LaTe3 (Cmcm): theory against experiment

### Band gap
| source | value | notes |
|---|---|---|
| expt. | 0 eV | a metal, no gap |
| HSE06 with spin-orbit coupling | 0.00 eV | calculated |
| PBE+D3 | 0.00 eV | calculated |
| r2SCAN+D4 | 0.00 eV | calculated |
| LDA | 0.00 eV | calculated |
| PBE+D3(BJ) | 0.00 eV | calculated |
| PBEsol+D3(BJ) | 0.00 eV | calculated |
| GGA-PBE | 0.00 eV | calculated |
| vdW-DF3-opt2 | 0.00 eV | calculated |
| rev-vdW-DF2 | 0.00 eV | calculated |
| optB86b-vdW | 0.00 eV | calculated |
| HSE06 | 0.00 eV | calculated |
| r²SCAN | 0.00 eV | calculated |
| vdW-DF-C09 | 0.00 eV | calculated |
| LAK | 0.00 eV | calculated |

### Density
| source | value | notes |
|---|---|---|
| expt. | 6.88 g/cm³ | orthorhombic (pseudotetragonal) |
| vdW-DF-cx | 6.9 g/cm³ | calculated |
| r2SCAN+rVV10 | 6.7 g/cm³ | calculated |
| PBE+D3(BJ) | 6.957 g/cm³ | calculated |
| optB86b-vdW | 6.76 g/cm³ | calculated |
| r²SCAN | 6.49 g/cm³ | calculated |
| rev-vdW-DF2 | 6.74 g/cm³ | calculated |
| vdW-DF3-opt2 | 6.79 g/cm³ | calculated |
| r2SCAN+D4 | 6.64 g/cm³ | calculated |

### Debye temperature
| source | value | notes |
|---|---|---|
| expt. | 180 K | from the low-temperature heat capacity, on a single crystal |
| expt. | 180.4 K | single crystal, calorimetric, relaxation calorimetry |
| r²SCAN | 155 K | calculated |
| LDA | 184 K | calculated |
| MS2 | 163 K | calculated |
| GGA-PBEsol | 171 K | calculated |
| r2SCAN+rVV10 | 187 K | calculated |
| GGA-PBE | 85.8 K | calculated |
| PBE0 | 164 K | calculated |
| HSE06+D3 | 225 K | calculated |
| optB88-vdW | 173 K | calculated |
| r2SCAN+D3 | 186 K | calculated |
| BEEF-vdW | 149 K | calculated |
| r2SCAN0 | 185 K | calculated |
| r2SCANh | 180 K | calculated |
| rVV10 | 171 K | calculated |